DFT results

Compound & Symmetry & Case & measured & Theory & Result \\
\hline
ThCr2Si2-type BaCu$_2$S$_2$ & - & +1% axial strain in the [100] direction & unstrained BaCu2S2 (Pnma): volume = 19.51 Å³/atom (diffraction) & PBE+D3 & atomic volume 19.1 A^3/atom \\
Ti$_2$CO$_2$ & No. 119 & - & - & B3LYP & theoretical direct band gap 2.465 eV \\